DFT results

Task: estimate the DFT (PBEsol) result for a neutral Sn vacancy (site 1 of 2) in Sn4Ge2HfSiO16 in Fmmm (24-atom cell, from the pure elements) (remark: doubtful: it includes the strain energy of another functional's geometry).
Answer: formation energy E_f 10.65 eV

Task: estimate the DFT (PBE) result for S at the N position (site 2 of 4) in rhombohedral InGa5N6 in R3 (1 in 12).
Answer: lattice constant a 5.794 angstrom, length of lattice vector c 16.39 angstrom, average bond length at the dopant site (4 nearest neighbors) 2.393 angstrom and relative variation of the volume per atom 6.578 %

Task: estimate the PET-MAD-S 1.6 (machine-learned potential) result for the (10-10) surface of AuCdSn2 in P-3m1 (7.8 Å film).
Answer: surface formation energy 0.60 J/m²

Q: What does DFT-LDA give for a neutral Sn vacancy in SnBiSbTe4 in R3m (28-atom cell, from the pure elements) (remark: doubtful: it includes the strain energy of another functional's geometry)?
A: The formation energy E_f is 1.56 eV.

Task: estimate the DFT (PBE) result for CdHgSSe in P3m1 (remark: doubtful).
Answer: C44 12.49 GPa, ν_VRH 0.363, longitudinal sound velocity v_l (polycrystalline) 3.258 km/s, shear sound speed (polycrystalline) 1.513 km/s and θ_D from elastic constants 166.4 K

Task: estimate the PET-MAD-S 1.6 (machine-learned potential) result for a neutral C interstitial in cubic LuH2 (24-atom cell, H-rich).
Answer: formation energy E_f 1.03 eV

Q: What does MACE-MPA-0 (machine-learned potential) give for a neutral As-on-P antisite (site 2 of 5) in trigonal Ga6P5As in P3m1 (36-atom cell, from the pure elements)?
A: The formation energy E_f is 0.13 eV.

Experimentally, the (100) surface of Ga2O3 (C2/m) has an electron affinity of 4 eV (single crystal, (100) face, photoemission spectroscopy).
Q: What does rSCAN give for the beta-Ga2O3(100) surface (12.1 Å film)?
A: The E_vac − E_CBM is 4.93 eV.

Task: estimate the DFT-LDA result for the WC-type MoP(11-20) surface (9.6 Å film).
Answer: DOS within ~0.2 eV of E_F 0.901 states/eV per atom

Task: estimate the GW (G0W0 from PBE) result for monoclinic YScNb2O8 in P2.
Answer: computed bandgap energy 5.03 eV

In experiments on GeS (Pnma), the formation enthalpy is -69 kJ/mol (298 K).
Task: estimate the DFT (PBEsol) result for α-GeS (remark: doubtful: it includes the strain energy of another functional's geometry).
Answer: E_f -0.30 eV atom⁻¹

Task: estimate the DFT (PBE) result for the CsGaS2-mC16(001) surface in C2/c (8.3 Å film).
Answer: E_vac − E_CBM 2.66 eV

Task: estimate the PBE+D3(BJ) result for a sheet of NbSe2 in P63/mmc (4 layers) (remark: doubtful).
Answer: electron work function 5.57 eV

Q: What does DFT (PBE) give for the tetragonal LiVF4(110) surface in I41/a (6.9 Å film)?
A: The max. atomic spin moment m_s is 2.103 μB.

Task: estimate the DFT (PBE) result for orthorhombic ordered PdGe0.5Si0.5 in Pmc21 (remark: doubtful).
Answer: DOS within ~0.2 eV of E_F 0.254 states/eV per atom

Task: estimate the PET-OMat-S (machine-learned potential) result for the (001) surface of B20 NiSi in P213 (8.9 Å film).
Answer: surface formation energy 0.84 J/m²